monoclinic Al₂BeC₃₆Si₃₄ (Cm, no. 8) by DFT-r2SCAN -> B_0 222 GPa
triclinic potassium metaarsenate (KAsO₃) (P1̄, no. 2) by DFT-r2SCAN -> B_0 22 GPa
Fe2RhBO6 (Pnma) by r²SCAN+U -> B_0 204 GPa
perovskite gadolinium scandate by DFT-r2SCAN -> B_0 177 GPa
cubic CLiSc (F4̄3m, no. 216) by DFT-r2SCAN -> B_0 111 GPa
tetragonal BaHf₂O₆Sr (P4/mmm, no. 123) by DFT-r2SCAN -> B_0 172 GPa
ThTe (Pm-3m) by r²SCAN+rVV10 -> B_0 91 GPa; vs experiment: bulk modulus = 102 GPa (high-pressure X-ray diffraction)
orthorhombic Cu₂O₁₆Zr₇ (Fddd, no. 70) by DFT-r2SCAN -> B_0 175 GPa
triclinic Cu₂Mo₄O₁₃ (P1̄, no. 2) by DFT-r2SCAN -> B_0 34 GPa
In2Zr8N9 (P-6m2) by DFT-r2SCAN -> B_0 155 GPa
monoclinic CaNiO₆TaY (Pc, no. 7) by r²SCAN+U -> B_0 172 GPa
hexagonal barium nickel niobate (Ba₃NiNb₂O₉) (P6₃/mmc, no. 194) by DFT-PBEsol -> B_0 127 GPa
NaBaZrSbO6 (R3) by DFT-r2SCAN -> B_0 150 GPa
trigonal B₈BiSc₃Ta₂Tl (P3m1, no. 156) by DFT-r2SCAN -> B_0 109 GPa
tetragonal GePaTe (I4/mmm, no. 139) by DFT-r2SCAN -> B_0 79 GPa
monoclinic La₅S₂Se₅ (C2/m, no. 12) by DFT-PBEsol -> B_0 65 GPa
Ta49As6Se17 (Pm) by r²SCAN+rVV10 -> B_0 104 GPa
monoclinic Ba₃GaN₃ (P2₁/c, no. 14) by r²SCAN+rVV10 -> B_0 68 GPa
Li3Zr12O8N8 (P2/m) by DFT-r2SCAN -> B_0 137 GPa
LaYPbBi (Cmcm) by DFT-r2SCAN -> B_0 54 GPa
orthorhombic lithium orthotitanate (Li₄TiO₄) (Cmcm, no. 63) by r²SCAN+rVV10 -> B_0 89 GPa
hexagonal IrRu₃ (P6₃/mmc, no. 194) by DFT-r2SCAN -> B_0 352 GPa
hexagonal B₈Sn₂Ti₅ (P6̄m2, no. 187) by DFT-r2SCAN -> B_0 182 GPa
monoclinic CaHf₂S₆Sn (P2₁/m, no. 11) by r²SCAN+rVV10 -> B_0 43 GPa
alpha-MnAs (P63/mmc) by r²SCAN+rVV10 -> B_0 73 GPa; vs experiment: bulk modulus = 28.8 GPa (single crystal, Reuss value from compliances measured by Dörfler and Bärner)
full-Heusler AlCo₂Mn by DFT-r2SCAN -> B_0 198 GPa
KMg2PTe (C2/m) by DFT-r2SCAN -> B_0 31 GPa
rhombohedral Lu₂Ru₄WZr (R3̄m, no. 166) by DFT-r2SCAN -> B_0 192 GPa
monoclinic Al₅LiSb₄Te₂ (C2, no. 5) by r²SCAN+rVV10 -> B_0 47 GPa
orthorhombic In₂PdY (Cmcm, no. 63) by DFT-r2SCAN -> B_0 90 GPa
monoclinic NNa₅O₃Si (P2₁/m, no. 11) by DFT-r2SCAN -> B_0 53 GPa
tetragonal O₅Pt₂Sr (P4₂/mnm, no. 136) by DFT-r2SCAN -> B_0 150 GPa